Simulation summary

## TaRu3Ge2 in P4/mmm, +0.8% uniaxial strain along [001]
LDA results
DOS within ~0.2 eV of E_F: 0.590 states/eV per atom

## Ba2TeI2 in R-3m
GLLB-SC results
hole effective mass m_h* harmonically averaged over directions: 0.876 mₑ

## CoNi2Ga in P4/mmm
HSE06 results
remark: doubtful; without LO-TO splitting
maximum zone-center phonon frequency (no LO-TO splitting): 274 cm⁻¹

## ZrZnPb2 in P4/mmm, 1.5 GPa
MS-PBEl results
remark: doubtful
average Fermi velocity: 6.276 10⁵ m/s

## BAl3P3As in P3m1
r²SCAN results
remark: doubtful
static dielectric constant ε_0: 10

## Sn3SiGe4 in Cm, +3% uniaxial strain along [001], other dimensions held
r²SCAN+SOC results
DOS within ~0.2 eV of E_F: 0.078 states/eV per atom

## RbYS2 in P63/mmc
PET-OMat-S (machine-learned potential) results
atomic volume: 28 Å³ per atom
measured: RbYS2 (R-3m): volume 26.95 Å³/atom (302 K, diffraction)

## CsBeCl3 in C2/m
GGA-PBEsol results
compression modulus: 11 GPa

## Y5AlSb6 in R3
r²SCAN-L results
DOS within ~0.4 eV of E_F: 0.190 states/eV per atom

## ZrNbSe4 in I-4m2, -0.5% uniaxial strain along [001]
GGA-PBEsol results
atomic volume: 23 Å³ per atom

## BaPb2 in P-3m1
MACE-MPA-0 (machine-learned potential) results
atomic volume: 38 Å³ per atom

## PF5 in P63/mmc, at 1.5 GPa
rVV10 results
minimum optical phonon frequency ω_min at the Γ point (imaginary modes negative): 42.08 cm⁻¹

## Mn3Ru in Pm-3m
HSE06 results
remark: doubtful: a missing or small moment may come from starting with too little spin, or none
DOS within ~0.2 eV of E_F: 0.817 states/eV per atom

## Sb4Se4BrCl3 in P3m1, -3.6% axial strain along [1-100] at fixed cross-section
r²SCAN+D3(BJ) results
average nearest-neighbor distance: 2.777 Å
smallest first-neighbour distance of antimony: 2.718 Å
longest Sb–neighbour distance in the first coordination sphere: 3.004 Å

## LaBiRuAlO6 in R3, 3 GPa
PBEsol+SOC results
DOS within ~0.2 eV of E_F: 0.444 states/eV per atom
largest local magnetic moment (spin contribution): 0.677 Bohr magnetons
maximum absolute site-resolved orbital moment m_orb: 0.072 Bohr magnetons

## spinel dizinc stannate
HSEsol+SOC results
calculated E_g (direct): 2.371 eV

## NbSn3S8 in P-3m1, 0.5 GPa
mBEEF results
DOS within ~0.4 eV of E_F: 0.289 states/eV per atom

## MgAg2SiTe4 in I-42m
GGA-PBEsol results
hole effective mass m_h* harmonically averaged over directions: 0.197 mₑ
G_Hill: 13.89 GPa
modulus of elasticity (Hill average): 37.90 GPa
single-crystal elastic constant C11: 58.92 GPa
single-crystal elastic constant C12: 41.64 GPa

## BaSrAg in I4mm
r²SCAN+rVV10 results
DOS within ~0.2 eV of E_F: 0.995 states/eV per atom

## Mg2CdTe3 in Cmc21
r²SCAN results
density: 4.390 g cm⁻³
average nearest-neighbor distance: 2.804 Å
cell length a: 13.78 Å
lattice parameter b: 7.953 Å
unit-cell parameter c: 7.511 Å
average distance from the Mg site to its 4 nearest neighbors: 2.798 Å

## MgTaI4 in R-3m
r²SCAN+D3(BJ) results
formation energy from the elements: -0.8 eV per atom

## CaZnAl in C2/m
r²SCAN results
ρ(300 K): 24 micro-ohm cm

## In2Ga2Al3As7 in R3m
HSE06 results
calculated E_g: 1.1 eV

## PdNi2Ga in P4/mmm, under biaxial strain of +0.8% in the (110) plane
r²SCAN results
lattice strain Δd/d_0 of the (110) planes: -0.605 %

## Cu3C in R-3c
MS-B86bl results
atomic volume: 11 Å³ per atom

## In5P4As in Imm2
PET-OMat-S+D3(BJ) (machine-learned potential) results
formation energy from the elements: -0.2 eV per atom

## Pb3GeSSe3 in Cm
r²SCAN results
atomic volume: 28 Å³ per atom

## InSbS3 in Pmn21
rVV10 results
remark: doubtful
hole effective mass m_h* harmonically averaged over directions: 1.193 mₑ

## SrMg3Cu2 in P6/mmm
GGA-PBEsol results
compression modulus: 45 GPa

## CdZn3Se4 in R3m, under biaxial strain of +2.4% in the (11-20) plane
r²SCAN+D3(BJ) results
atomic volume: 24 Å³ per atom

## SrGeF6 (strontium hexafluorogermanate) in Fm-3m
GGA-PBEsol results
remark: doubtful
hole effective mass m_h* harmonically averaged over directions: 6.340 mₑ

## Li4SrAs2 in R-3m
GGA-PBEsol results
hole effective mass m_h* harmonically averaged over directions: 0.339 mₑ
G_Hill: 33.88 GPa
modulus of elasticity (Hill average): 79.05 GPa
single-crystal elastic constant C11: 97.09 GPa
single-crystal elastic constant C12: 16.62 GPa